Simulation summary

Task: estimate the r²SCAN result for In3N2P (P1).
Answer: lattice constant a 3.730 angstrom, lattice parameter b 6.137 angstrom and lattice parameter c 9.935 angstrom

Q: What does r²SCAN give for a gold-on-silicon substitution (site 3 of 3) in beta′-Mg9Si5 (on 1 of 10 sublattice sites)?
A: The lattice constant a is 7.239 angstrom, the lattice parameter c is 11.95 angstrom, the average distance from the dopant site to its 9 nearest neighbors is 2.805 angstrom and the relative variation of the volume per atom is -0.062 %.

Q: What does HSE give for a lead-on-calcium substitution (6-fold site) in calcium orthotellurate (Ca3TeO6) (P2_1/c) (on 1 of 12 sublattice sites)?
A: The lattice constant a is 5.590 angstrom, the lattice parameter b is 5.860 angstrom, the lattice parameter c is 9.807 angstrom, the average distance from the dopant site to its 6 nearest neighbors is 2.458 angstrom and the relative variation of the volume per atom is 2.197 %.

Task: estimate the r²SCAN result for a zinc-on-indium substitution in CuAu-ordered copper indium sulfide (x_Zn = 10%).
Answer: lattice constant a 3.910 angstrom, lattice parameter c 5.476 angstrom, average distance from the dopant site to its 4 nearest neighbors 2.348 angstrom and relative variation of the volume per atom -1.346 %

Q: What does r²SCAN give for La3PSe2 (Immm)?
A: The lattice constant a is 4.292 angstrom, the lattice parameter b is 6.083 angstrom and the lattice parameter c is 12.99 angstrom.

Task: estimate the GGA-PBEsol result for Tb2PtAl6Si4 (R-3m).
Answer: lattice constant a 4.129 angstrom and lattice parameter c 50.38 angstrom
As measured, it has a = 4.155, c = 50.993 Å (293 K, diffraction).

Q: What does r²SCAN give for a tin-on-arsenic substitution (site 2 of 2) in In4As3Sb (I-42m) (on 1 of 12 sublattice sites)?
A: The lattice constant a is 6.228 angstrom, the lattice parameter c is 12.59 angstrom, the average distance from the dopant site to its 4 nearest neighbors is 2.791 angstrom and the relative variation of the volume per atom is 1.356 %.

Q: What does GGA-PBEsol give for a (0001)-oriented slab of Ir4Co (film thickness ~11 Å, {111}-oriented with respect to the parent cubic axes)?
A: The lattice constant a is 2.683 angstrom, the average distance from each atom to its closest neighbor is 2.609 angstrom and the height difference Δz between the highest and lowest atoms is 8.457 angstrom.

Task: estimate the GGA-PBEsol result for S substituting for Te in ZnTe (P6422) (1 in 12).
Answer: lattice constant a 4.224 angstrom, lattice parameter c 9.496 angstrom, average distance from the dopant site to its 4 nearest neighbors 2.415 angstrom and relative variation of the volume per atom -2.806 %

Q: What does GGA-PBEsol give for a (100)-oriented slab of VPd2 (around 12 Å in thickness)?
A: The lattice constant a is 3.760 angstrom, the lattice parameter b is 8.186 angstrom, the average distance from each atom to its closest neighbor is 2.585 angstrom and the height difference Δz between the highest and lowest atoms is 10.75 angstrom.

Q: What does r²SCAN give for K substituting for Ca in CaCuO2 (P4/mmm) (1 in 8)?
A: The lattice constant a is 3.831 angstrom, the lattice parameter c is 3.241 angstrom, the average distance from the dopant site to its 8 nearest neighbors is 2.651 angstrom and the relative variation of the volume per atom is 1.597 %.

Task: estimate the r²SCAN result for Zr substituting for Hf in Hf2Cr3Si (P63/mmc) (1 in 12).
Answer: lattice constant a 4.956 angstrom, lattice parameter c 8.255 angstrom, average distance from the dopant site to its 16 nearest neighbors 2.960 angstrom and relative variation of the volume per atom 0.165 %

Q: What does r²SCAN give for a bismuth-on-germanium substitution (site 3 of 4) in SnGe2Se2Te (P3m1) (x_Bi = 6.25%)?
A: The lattice constant a is 4.116 angstrom, the lattice parameter c is 22.10 angstrom, the average distance from the dopant site to its 6 nearest neighbors is 3.084 angstrom and the relative variation of the volume per atom is 1.517 %.

Q: What does r²SCAN give for Ge3C2 (I-4m2)?
A: The lattice constant a is 3.371 angstrom and the lattice parameter c is 24.12 angstrom.

Q: What does r²SCAN give for hexagonal lithium cadmium borate?
A: The lattice constant a is 8.312 angstrom and the lattice parameter c is 3.254 angstrom.
Experiment gives LiCdBO3 (P-6) a = 8.309, c = 3.259 Å (diffraction).

Task: estimate the r²SCAN result for FeCo3Pd2 (P-3m1).
Answer: lattice constant a 2.664 angstrom, lattice parameter c 12.36 angstrom, density ρ 9.741 g/cm3, average distance from each atom to its closest neighbor 2.529 angstrom and closest atom–atom distance 2.428 angstrom